Simulation summary

crystal; space group; system; method; remark; result; observed
BaCaHf2O6; Pm; -; GGA-PBEsol; -; CBM effective mass 0.56 m0; -
In2GaAlAs4 (indium gallium aluminum arsenide); Pmm2; +1.5% (100) biaxial strain; PET-OMat-S (machine-learned potential); -; "E_strain 4.167 meV/atom; average of the two in-plane principal stresses (tension taken as positive) 1.651 GPa"; -
Cd2STe; P3m1; +3% (0001) biaxial strain; MACE-MPA-0 (machine-learned potential); -; "E_strain 11.14 meV/atom; average of the two in-plane principal stresses (tension taken as positive) 1.825 GPa"; -
S3SeW2; -; two-dimensional (2D) nanosheet; PBE0@PBE; doubtful; IP 5.92 eV; -
GePd4Ti; P-6m2; pressure: 9 GPa; SCAN; -; near-Fermi-level density of states (DOS, window half-width ≈ 0.2 eV) 0.648 states/eV per atom; -
HfMoTiN3 (hafnium molybdenum titanium nitride); P3m1; -; PET-OMat-S (machine-learned potential); -; "modulus of rigidity (Hill average) 85.27 GPa; polycrystalline Young's modulus (Hill) 229.7 GPa; elastic tensor component C11 323.9 GPa; elastic tensor component C12 172.8 GPa; elastic tensor component C13 233.6 GPa; elastic tensor component C33 356.9 GPa"; -
hexagonal cupric selenide; -; -; DFT-LDA; doubtful: it includes the strain energy of another functional's geometry; formation energy -0.08 eV/atom; formation enthalpy = -39.5 kJ/mol (powder, 298.15 K, calorimetry)
ReSSe3Ti; P3m1; lattice fixed to that of NbReSSe3; PBE+D3(BJ); -; "average distance from each atom to its closest neighbor 2.486 angstrom; mean distance d_avg of the 6 nearest atoms from the Ti site 2.534 angstrom"; -
zinc-blende cadmium(II) telluride; F-43m; uniaxial strain ε = -0.5% along [111]; bond-order (force field); -; volume per atom 34.0 A^3/atom; unstrained CdTe (F-43m): volume = 34.01 Å³/atom (diffraction)
intermetallic MnFeCo2; Cmm2; -; optB88-vdW; -; "near-Fermi-level density of states (DOS, window half-width ≈ 0.2 eV) 1.381 states/eV per atom; DOS spin polarization near EF -17.84 %; maximum site-projected spin moment 2.556 μ_B"; -
CrNbSe4; -; sheet, +2.4% biaxial strain in its plane; HSE06 hybrid DFT; doubtful: this k-mesh is coarse for a metal; work function 5.68 eV; -
vanadium(IV) selenide; -; two-dimensional (2D) nanosheet; DFT-LDA; without LO-TO splitting; highest phonon wavenumber at q = 0 (without LO–TO splitting) 384 cm⁻¹; -
PbSnO2 (lead tin oxide); -; two-dimensional (2D) nanosheet, isotropic in-plane strain of +4%; LAK; doubtful: the cell isn't fully relaxed; IP 5.70 eV; -
Sr2FeCuO6 (strontium iron copper oxide); Fm-3m; -; revPBE; -; "near-Fermi-level density of states (DOS, window half-width ≈ 0.2 eV) 0.420 states/eV per atom; DOS spin polarization near EF -37.58 %; maximum site-projected spin moment 2.437 μ_B"; -
intermetallic Li2MgPb; P63/mmc; -; r2SCAN meta-GGA; -; volume per atom 22.7 A^3/atom; Li2MgPb (Fm-3m): volume = 19.49 Å³/atom (diffraction)
InAlO3; R-3c; on the lattice of LaAlO3; GGA-PBE; -; "average distance from each atom to its closest neighbor 2.022 angstrom; mean distance d_avg of the 12 nearest atoms from the In site 2.731 angstrom"; -